First-principles data

Ba1 Ga2 Mg5 in #71; r2SCAN meta-GGA; shear modulus G: 27.2 GPa; modulus of elasticity: 66.3 GPa; ν: 0.22; theoretical density: 3.30 g cm⁻³; incompressibility K: 39.4 GPa; universal elastic anisotropy index: 0.90
Ni3 Pt2 Si2 in #12; r2SCAN meta-GGA; shear modulus G: 68.4 GPa; modulus of elasticity: 186 GPa; ν: 0.36; theoretical density: 12 g cm⁻³; incompressibility K: 221 GPa; universal elastic anisotropy index: 0.43
HoCoC in P42/mmc; r2SCAN meta-GGA; shear modulus G: 68.9 GPa; modulus of elasticity: 178 GPa; ν: 0.29; theoretical density: 8.74 g cm⁻³; incompressibility K: 139 GPa; universal elastic anisotropy index: 1.4
Ga2 In1 Sr5 in #140; r2SCAN meta-GGA; shear modulus G: 14.1 GPa; modulus of elasticity: 35.8 GPa; ν: 0.27; theoretical density: 3.91 g cm⁻³; incompressibility K: 25.5 GPa; universal elastic anisotropy index: 1.2
Ni6 Si4 Zr1 in #187; r2SCAN meta-GGA; shear modulus G: 85.1 GPa; modulus of elasticity: 224 GPa; ν: 0.32; theoretical density: 6.97 g cm⁻³; incompressibility K: 204 GPa; universal elastic anisotropy index: 0.11
MnP-type NiSi in Pnma; r2SCAN meta-GGA; shear modulus G: 92.0 GPa; modulus of elasticity: 236 GPa; ν: 0.28; theoretical density: 6.06 g cm⁻³; incompressibility K: 180 GPa; universal elastic anisotropy index: 1.7; vs measured: density 5.92 g/cm³, bulk modulus 165 GPa (powder, 300 K, synchrotron X-ray diffraction in a diamond anvil cell); NiSi (Pnma): Young's modulus 132 GPa (average in polycrystalline thin film)
Ag3 In1 La2 Zn4 in #115; r2SCAN meta-GGA; shear modulus G: 14.2 GPa; modulus of elasticity: 40.1 GPa; ν: 0.41; theoretical density: 7.58 g cm⁻³; incompressibility K: 74.4 GPa; universal elastic anisotropy index: 1.5
MnFe3Co8Ga4 in R-3m; r2SCAN meta-GGA; shear modulus G: 104 GPa; modulus of elasticity: 265 GPa; ν: 0.28; theoretical density: 8.85 g cm⁻³; incompressibility K: 198 GPa; universal elastic anisotropy index: 1.2
MgZn2-type PrOs₂; r2SCAN meta-GGA; shear modulus G: 34.7 GPa; modulus of elasticity: 98.6 GPa; ν: 0.42; theoretical density: 15.2 g cm⁻³; incompressibility K: 203 GPa; universal elastic anisotropy index: 0.96
Ca3 K2 O10 Si3 in #2; r2SCAN meta-GGA; shear modulus G: 43.7 GPa; modulus of elasticity: 106 GPa; ν: 0.21; theoretical density: 3.00 g cm⁻³; incompressibility K: 49.5 GPa; universal elastic anisotropy index: 1.5
Al1 In1 Pd4 Y2 in #164; r2SCAN meta-GGA; shear modulus G: 35.5 GPa; modulus of elasticity: 96.4 GPa; ν: 0.36; theoretical density: 7.94 g cm⁻³; incompressibility K: 110 GPa; universal elastic anisotropy index: 0.13
Cs3Ba2US6 in C2/m; r²SCAN+rVV10; shear modulus G: 17.6 GPa; modulus of elasticity: 45.0 GPa; ν: 0.28; theoretical density: 4.55 g cm⁻³; incompressibility K: 33.4 GPa; universal elastic anisotropy index: 0.57
Mg3 Zr4 in #139; r2SCAN meta-GGA; shear modulus G: 31.0 GPa; modulus of elasticity: 79.3 GPa; ν: 0.28; theoretical density: 4.49 g cm⁻³; incompressibility K: 59.7 GPa; universal elastic anisotropy index: 3.5
L12 TiRh₃; r2SCAN meta-GGA; shear modulus G: 140 GPa; modulus of elasticity: 354 GPa; ν: 0.27; theoretical density: 10.6 g cm⁻³; incompressibility K: 253 GPa; universal elastic anisotropy index: 0.51; vs measured: density 10.51 g/cm³
Al1 O1 Zr3 in #63; r2SCAN meta-GGA; shear modulus G: 81.1 GPa; modulus of elasticity: 205 GPa; ν: 0.27; theoretical density: 6.10 g cm⁻³; incompressibility K: 146 GPa; universal elastic anisotropy index: 0.62
Be1 Cd4 Se5 in #82; r²SCAN+rVV10; shear modulus G: 19.5 GPa; modulus of elasticity: 52.6 GPa; ν: 0.35; theoretical density: 5.54 g cm⁻³; incompressibility K: 58.4 GPa; universal elastic anisotropy index: 0.92
CsMnAs in P4/nmm; r²SCAN+rVV10; shear modulus G: 19.4 GPa; modulus of elasticity: 46.1 GPa; ν: 0.19; theoretical density: 5.16 g cm⁻³; incompressibility K: 23.4 GPa; universal elastic anisotropy index: 1.2
Fe2 Hf2 Zn1 in #71; r2SCAN meta-GGA; shear modulus G: 53.6 GPa; modulus of elasticity: 142 GPa; ν: 0.32; theoretical density: 11.1 g cm⁻³; incompressibility K: 130 GPa; universal elastic anisotropy index: 0.60
In3 La3 Pd2 Pt1 in #189; r2SCAN meta-GGA; shear modulus G: 23.1 GPa; modulus of elasticity: 63.5 GPa; ν: 0.37; theoretical density: 8.93 g cm⁻³; incompressibility K: 84.1 GPa; universal elastic anisotropy index: 1.8
Bi1 O6 Sb1 Zn2 in #146; r2SCAN meta-GGA; shear modulus G: 50.2 GPa; modulus of elasticity: 131 GPa; ν: 0.31; theoretical density: 7.02 g cm⁻³; incompressibility K: 97.8 GPa; universal elastic anisotropy index: 1.4
Fe1 Ge1 W1 in #216; r2SCAN meta-GGA; shear modulus G: 119 GPa; modulus of elasticity: 305 GPa; ν: 0.28; theoretical density: 11.9 g cm⁻³; incompressibility K: 235 GPa; universal elastic anisotropy index: 0.00
Ag1 Bi2 Se4 in #12; r²SCAN+rVV10; shear modulus G: 10.1 GPa; modulus of elasticity: 28.0 GPa; ν: 0.38; theoretical density: 7.33 g cm⁻³; incompressibility K: 33.4 GPa; universal elastic anisotropy index: 5.1
In1 S4 Sn1 Zn1 in #74; r2SCAN meta-GGA; shear modulus G: 26.6 GPa; modulus of elasticity: 71.0 GPa; ν: 0.34; theoretical density: 4.59 g cm⁻³; incompressibility K: 71.7 GPa; universal elastic anisotropy index: 0.86
Ga4 Ru4 Sr3 in #217; r2SCAN meta-GGA; shear modulus G: 41.9 GPa; modulus of elasticity: 108 GPa; ν: 0.29; theoretical density: 6.69 g cm⁻³; incompressibility K: 87.9 GPa; universal elastic anisotropy index: 0.00